DFT results

Q: What does vdW-DF give for L12 PbPd3?
A: The atomic volume is 18.8 A^3/atom.
Measurements on it find a volume of 16.16 Å³/atom (diffraction).

Task: estimate the Stillinger-Weber (force field) result for Zn2SSe (space group P3m1) (+0.8% biaxial strain in the (0001) plane).
Answer: atomic volume 21.6 A^3/atom

Task: estimate the PET-OMat-S (machine-learned potential) result for Cd2SSe (space group P3m1, #156).
Answer: atomic volume 28.0 A^3/atom

Task: estimate the PBE result for K4HBr3 (space group Pm-3m, #221).
Answer: atomic volume 35.6 A^3/atom

Q: What does r2SCAN+D3(BJ) give for NaKTe (space group P4/nmm, #129)?
A: The atomic volume is 33.9 A^3/atom.
In the lab, NaKTe (Pnma) shows a volume of 33.78 Å³/atom (diffraction).

Task: estimate the PBE result for rock-salt LaS (space group Fm-3m) (-0.8% biaxial strain in the (001) plane).
Answer: atomic volume 25.0 A^3/atom
In experiments on unstrained LaS (Fm-3m), the volume is 24.24 Å³/atom (diffraction).

Task: estimate the PBEsol result for LiScS2 (space group P3m1, #156).
Answer: atomic volume 19.0 A^3/atom

Q: What does WC give for wurtzite MgS?
A: The atomic volume is 23.1 A^3/atom.
In the lab, MgS (Fm-3m) shows a volume of 17.61 Å³/atom (diffraction).

Task: estimate the PBEsol result for TaSbS2 (space group P-6m2, #187).
Answer: atomic volume 20.3 A^3/atom

Task: estimate the LDA result for Mg2SrAs2 (space group P-3m1, #164).
Answer: atomic volume 23.8 A^3/atom

Q: What does PBEsol give for Sn2InPd2Au (space group P-3m1, #164)?
A: The atomic volume is 19.4 A^3/atom.

Task: estimate the r²SCAN result for L10 AuCu (space group P4/mmm) (at 9 GPa).
Answer: atomic volume 13.9 A^3/atom
When AuCu (P4/mmm) at ambient pressure is measured, the volume is 14.39 Å³/atom (diffraction).

Task: estimate the PBEsol result for Ru3Al2Ti (space group P4/mmm, #123).
Answer: atomic volume 13.5 A^3/atom

Q: What does PBEsol give for WHfCN (space group P3m1, #156)?
A: The atomic volume is 11.0 A^3/atom.

Task: estimate the TPSS result for rock-salt BaSe (space group Fm-3m, #225).
Answer: atomic volume 36.7 A^3/atom
As measured, it has a volume of 35.94 Å³/atom (diffraction).

Q: What does optB88-vdW give for Hf2CO (space group R-3m, #166)?
A: The atomic volume is 12.2 A^3/atom.

Task: estimate the PBE result for W2TaNb (space group P4/mmm, #123).
Answer: atomic volume 17.0 A^3/atom

Task: estimate the MACE-MPA-0 (machine-learned potential) result for Sn2CuAg (space group P-3m1, #164).
Answer: atomic volume 21.7 A^3/atom

Q: What does PET-OMAD-S (machine-learned potential) give for Cs2AgBiBr6 (space group Fm-3m) (at 1.5 GPa)?
A: The atomic volume is 33.3 A^3/atom.

Task: estimate the GFN1-xTB (tight binding) result for zinc-blende AlP (space group F-43m, #216).
Answer: atomic volume 21.5 A^3/atom

Task: estimate the PET-OMAD-S (machine-learned potential) result for Bi2Ni2ScY (space group P-4m2, #115).
Answer: atomic volume 20.7 A^3/atom

Task: estimate the optB88-vdW result for rock-salt TiC.
Answer: atomic volume 10.2 A^3/atom
Experiment gives it a volume of 10.13 Å³/atom (diffraction).

Q: What does PBEsol give for Pt (space group Fm-3m, #225) (uniaxial strain ∥ [110]: +3%)?
A: The atomic volume is 15.1 A^3/atom.
Experimentally, unstrained Pt (Fm-3m) has a volume of 15.08 Å³/atom (diffraction).

Task: estimate the PBEsol result for ZrMoN (space group P3m1).
Answer: atomic volume 13.8 A^3/atom

Q: What does MACE-MPA-0 (machine-learned potential) give for rock-salt ZnSe?
A: The atomic volume is 19.2 A^3/atom.
In experiments on ZnSe (F-43m), the volume is 22.55 Å³/atom (diffraction).

Task: estimate the PBE result for hcp Mg.
Answer: atomic volume 22.8 A^3/atom
In the lab, it shows a volume of 23.24 Å³/atom (diffraction).

Task: estimate the EAM (force field) result for L1₁-ordered CuPt.
Answer: atomic volume 12.8 A^3/atom

Q: What does PBEsol give for Al6NbTa (space group Cmmm, #65)?
A: The atomic volume is 15.6 A^3/atom.

Q: What does GFN1-xTB (tight binding) give for fcc Pd (external pressure of 6 GPa)?
A: The atomic volume is 15.3 A^3/atom.
Measurements on Pd (Fm-3m) at ambient pressure find a volume of 14.71 Å³/atom (diffraction).

Q: What does PBEsol give for SrSi2 (space group P6/mmm, #191)?
A: The atomic volume is 22.0 A^3/atom.
Measurements on SrSi2 (P4332) find a volume of 23.26 Å³/atom (diffraction).

Task: estimate the MACE-MPA-0 (machine-learned potential) result for rock-salt ScSb.
Answer: atomic volume 25.6 A^3/atom
When it is measured, the volume is 25.14 Å³/atom (diffraction).

Task: estimate the optB88-vdW result for AlBN2 (space group P-4m2, #115) (+2% (110) biaxial strain).
Answer: atomic volume 8.4 A^3/atom